Q: What does DFT-PBEsol give for MnRuP2 [P2_1/m, #11]?
A: The mean atomic volume is 12.1 Å3/atom.

Q: What does rSCAN give for magnesium titanium trioxide (MgTiO3) [C2/m, #12] ((001) in-plane biaxial strain of +3%)?
A: The theoretical minimum direct band gap is 3.268 eV.
Measurements on unstrained MgTiO3 (geikielite, R-3) find a band gap of 3.7 eV.

Q: What does DFT (r2SCAN) give for TaWS4 [P-6m2, #187] ((0001) in-plane biaxial strain of +1%)?
A: The theoretical band gap Eg is 0.00 eV.

Q: What does rVV10 give for a 2D sheet of In5GaSe6 (in-plane strain: +4.8%, biaxial)?
A: The electron affinity χ is 5.24 eV.

Task: estimate the DFT-PBEsol result for elemental silicon (Si) [C2/m, #12].
Answer: lattice parameter along the a axis 13.80 Å, cell length b 3.846 Å, cell parameter along the c axis 6.324 Å, ρ_calc 2.239 g/cm³, mean nearest-neighbour distance 2.337 Å and interaxial angle β in the conventional cell 96.73 deg
In experiments on Si (phase not stated), the density is 2.33 g/cm³ (77 K).

Q: What does DFT-PBEsol give for Cd3S3O10 [P21]?
A: The conduction-band effective mass is 0.86 m₀.

Task: estimate the DFT-PBEsol result for ScGaAlN3 [P3m1, #156].
Answer: static k value 38.2

Task: estimate the PBE+D4 result for rock-salt LaN [Fm-3m].
Answer: theoretical band gap Eg 0.00 eV

Q: What does PET-OMat-S (machine-learned potential) give for ScGaN2 [C2/m]?
A: The formation energy is -0.96 eV/atom.

Q: What does DFT-PBEsol give for caesium tetrachloromercurate (Cs2HgCl4) [P2_1, #4] ((010) in-plane biaxial strain of -1.6%)?
A: The lattice parameter along the a axis is 7.310 Å, the cell length b is 7.464 Å, the cell parameter along the c axis is 9.563 Å, the ρ_calc is 4.111 g/cm³, the mean nearest-neighbour distance is 2.744 Å and the shortest Cs–neighbor distance in the first coordination shell is 3.374 Å.

Task: estimate the PBE+D3(BJ) result for WReS4 [P-6m2, #187].
Answer: mean atomic volume 17.1 Å3/atom

Q: What does DFT-PBE give for wurtzite aluminium nitride [P6_3mc, #186] ((0001) in-plane biaxial strain of -0.75%)?
A: The static k value is 8.6.
When unstrained AlN (P63mc) is measured, the static permittivity is 9 (approximate).

Q: What does DFT-PBEsol give for ordered Sn0.25Ge0.25Si0.5O2 [P3, #143] (at a pressure of 6 GPa)?
A: The mean atomic volume is 16.0 Å3/atom.

Q: What does B3PW91 give for LiCl [P63mc]?
A: The theoretical band gap Eg is 7.73 eV.
In the lab, LiCl (Fm-3m) shows a band gap of 9.5 eV (approximate, exciton absorption not clearly separated, optical absorption).

Task: estimate the PBE+U result for CdMnTa2O7 [Ima2, #46].
Answer: formation energy -2.77 eV/atom

Task: estimate the DFT-PBE result for ordered AlAs0.25P0.75 [P-43m, #215].
Answer: incompressibility 79 GPa

Q: What does DFT-PBE give for beta-tritin tetranitride (remark: doubtful: it includes the strain energy of another functional's geometry)?
A: The formation energy is 0.44 eV/atom.

Task: estimate the DFT (r2SCAN) result for HgZn5STe5 [P3m1, #156].
Answer: ρ_calc 5.895 g/cm³, mean nearest-neighbour distance 2.591 Å, lattice parameter along the a axis 4.285 Å, cell parameter along the c axis 21.21 Å and avg. NN distance at the Hg site (4 neighbors) 2.780 Å

Q: What does r²SCAN+D3(BJ) give for AuSe2NbO7 [Cmcm] (on the lattice of AgSe2NbO7) (remark: doubtful)?
A: The theoretical minimum direct band gap is 1.040 eV.

Q: What does HSEsol give for Pb2MgSeTe2 [P-3m1, #164] (fixed Pb2CdSeTe2 cell)?
A: The theoretical band gap Eg is 0.95 eV.

Q: What does DFT-PBE give for WTiMo2Te8 [Pm, #6] (remark: doubtful: it includes the strain energy of another functional's geometry)?
A: The formation energy is -0.27 eV/atom.

Q: What does vdW-DF-cx give for thiospinel CuV2S4 (at a pressure of 4.5 GPa)?
A: The magnetic moment is 0.00 μB/atom.

Q: What does DFT-PBEsol give for MnCuTe2 [P4/mmm]?
A: The ρ_calc is 7.435 g/cm³, the mean nearest-neighbour distance is 2.747 Å, the lattice parameter along the a axis is 3.885 Å, the cell parameter along the c axis is 5.531 Å and the avg. NN distance at the Mn site (6 neighbors) is 2.753 Å.

Task: estimate the DFT (LDA) result for L10 NiFe [P4/mmm] (+1% biaxial strain in the (110) plane).
Answer: magnetic moment 1.46 μB/atom
Measurements on unstrained Fe0.5Ni0.5 (alloy, Fm-3m) find a saturation moment per atom of 1.69 μB (experimental value quoted from Swartzendruber et al.).

Task: estimate the DFT (LDA) result for ruthenia (RuO2) [P4_2/mnm, #136].
Answer: D(E) averaged from about 0.2 eV below to about 0.2 eV above EF 0.564 states/eV per atom

Task: estimate the DFT-PBEsol result for CuSn [P6/mmm, #191] ((0001) in-plane biaxial strain of -1.2%).
Answer: mean atomic volume 18.7 Å3/atom
Experimentally, unstrained CuSn (P63/mmc) has a volume of 19.33 Å³/atom (diffraction).

Task: estimate the DFT (r2SCAN) result for Bi2RuFeO6 [R3, #146] ((0001) in-plane biaxial strain of +1%).
Answer: magnetic moment 0.49 μB/atom

Q: What does PET-OMAD-S (machine-learned potential) give for La2AgGaSb4 [P-4m2] (remark: doubtful: it relaxed to a cell whose proportions differ from the given one's by over 8%)?
A: The Voigt–Reuss–Hill shear modulus is 16.03 GPa, the Young's modulus E in the Hill approximation is 44.10 GPa, the C11 is 82.83 GPa, the C12 is 57.96 GPa, the C13 is 45.95 GPa and the C33 is 70.50 GPa.

Task: estimate the DFT (LDA) result for In3AlGaN2P3 [Cm, #8] (remark: doubtful: it includes the strain energy of another functional's geometry).
Answer: formation energy -0.36 eV/atom

Task: estimate the DFT-PBE result for ordered Hf0.5Zr0.5O2 [P-4m2, #115] ((001) in-plane biaxial strain of +1.5%) (remark: without LO-TO splitting).
Answer: highest optical phonon frequency at Γ 626 cm^-1

Q: What does SevenNet-l3i5 (machine-learned potential) give for ordered Zr1.5Ti1.5InC [Pmmm, #47]?
A: The lowest zone-center optical phonon frequency (negative if imaginary) is 73.20 cm^-1.

Task: estimate the DFT-PBEsol result for ordered Cd0.5Zn0.5O [P3m1, #156] (at a pressure of 20 GPa) (remark: without LO-TO splitting).
Answer: highest optical phonon frequency at Γ 668 cm^-1